Computed values

* Fe4(PO4)3(OH)3 (C2/c, #15): r2SCAN+U magnetic moment per atom 0.00 μB/atom
* copper cobalt oxide CuCo3O6 (R32, #155), pH: 7: a Pourbaix diagram (r2SCAN+U, with tabulated energies of ions and oxides) thermodynamic driving force for aqueous decomposition at pH 7 and a potential of 1.23 V 0.08 eV atom⁻¹, fraction of non-O, non-H atoms dissolved or released as gas at pH 7 and 1.23 V 0.0 %, PBR based on oxygen-containing solid products (pH 7, 1.23 V) 1.0